Calculations on a Be substitutional on Al in monoclinic ZnAl6As4Se4 (Pm) with r2SCAN+rVV10, against HSE06's band edges yield a defect's deepest level, from the nearer band edge of 0.36 eV, a defect's donor level, below the conduction-band bottom of 2.14 eV and a dopant acceptor level above the valence-band top of 0.36 eV.
With DFT (r2SCAN), we obtain for monoclinic Fe4CoGeAs3 (Cm) (remark: the magnetic order is undecided) a largest atomic moment of 2.82 μB, a magnetisation of 1.01 T and a size of the spin polarisation at Fermi level of 14 %.
Calculations on layered perovskite Sr2MoO4 (I4/mmm) with DFT (r2SCAN) yield an energy of formation of -2.7 eV/atom.
Calculations on a (0001) slab of hexagonal ErMgNi (P-62m) (spin-restricted) with DFT (r2SCAN) yield a surface energy of 1.2 J/m2.
Calculations on cubic PdGeAs (P2_13) with DFT (r2SCAN) yield a density of 7.62 g/cm³, an energy above competing phases of 134 meV/atom, a cohesive energy of 3.80 eV/atom and a states at Fermi level of 0.64 per eV per atom.
With DFT (r2SCAN), we obtain for tetragonal Ta8Si4BiSb3 (I422) a density of 10.42 g/cm³, an energy above competing phases of 828 meV/atom, a cohesive energy of 5.43 eV/atom and a states at Fermi level of 0.59 per eV per atom.
Calculations on a (11-20) slab of trigonal Ba2GaTaO6 (P-3m1) with DFT (r2SCAN) yield a surface energy of 1.1 J/m2.
Calculations on monoclinic Mg9Zn2GaSe12 (Cm) with r2SCAN, without spin-orbit coupling, at 300 K yield a density-of-states mass of the electrons of 0.61 mₑ and a density-of-states mass of the holes of 3.70 mₑ.
Calculations on tetragonal Ga27AsN26 (I-4m2) with hybrid DFT (HSE06) yield a computed band gap of 0.0 eV.
Calculations on orthorhombic Ti33Ge2Si13 (F222) with DFT (r2SCAN) yield a shear modulus of 91 GPa and a Young's modulus of 222 GPa.
With r2SCAN+rVV10, we obtain for a (100) slab of orthorhombic CsRbC2O4 (Pmc2_1) a surface energy of 0.4 J/m2.
With DFT (r2SCAN), we obtain for Pt2Te3 (R-3) a volume of 25 Å³/atom. Experimentally, Pt2Te3 (R-3m) has a volume of 23.54 Å³/atom (diffraction).
With DFT (r2SCAN), we obtain for a (107) slab of tetragonal ZrZnGa2 (I4/mmm) a surface energy of 1.4 J/m2.
With DFT (r2SCAN), we obtain for rock-salt cobaltous oxide (Fm-3m) a density of 6.58 g/cm³, an energy above competing phases of 120 meV/atom and a cohesive energy of 4.86 eV/atom. Experimentally, it has a density of 6.43 g/cm³ (cubic) and a cohesive energy of 911.8 kJ/mol (298 K).
With r2SCAN+rVV10, we obtain for KInTe2 (P-4m2) a density of 3.99 g/cm³, an energy above competing phases of 176 meV/atom and a cohesive energy of 2.85 eV/atom.
With r2SCAN+rVV10, we obtain for a (010) slab of monoclinic BaSnSeS (P2_1/c) an ionization energy of 3.8 eV.
Calculations on a (01-1) slab of triclinic FeGeSi30 (P1) (spin-restricted) with DFT (r2SCAN) (remark: may be polar) yield a surface energy of 1.5 J/m2.
With r2SCAN+rVV10, we obtain for Sc3Zr2ZnSb3 (P63/mcm) (remark: the magnetic order is undecided) a largest atomic moment of 0.09 μB, a magnetisation of 0.04 T, a size of the spin polarisation at Fermi level of 10 % and a lead of parallel spins over the best other order of 1 meV per magnetic atom.
Calculations on orthorhombic IrSn2 (Cmce) with DFT (r2SCAN) yield a bulk modulus of 135 GPa.
With r2SCAN, against HSE06's band edges, we obtain for Na in an interstitial position in ilmenite-type zinc metasilicate a defect's donor level, below the conduction-band bottom of 0.23 eV and a defect's deepest level, from the nearer band edge of 0.23 eV.
Calculations on orthorhombic CaNi4Ga (Cmmm) with DFT (r2SCAN) yield a net moment of 0.0 μB/atom.
With DFT (r2SCAN), we obtain for orthorhombic MgTi3Fe2Zn (Cmmm) (remark: the magnetic order is undecided) a net moment of 0.0 μB/atom.
Calculations on a (001) slab of tetragonal NaPt2Al (P4/mmm) with r2SCAN+rVV10 yield a work function of 1.9 eV.
With r2SCAN+rVV10, we obtain for a (001) slab of triclinic Y5Ge4Se14 (P-1) a work function of 6.5 eV.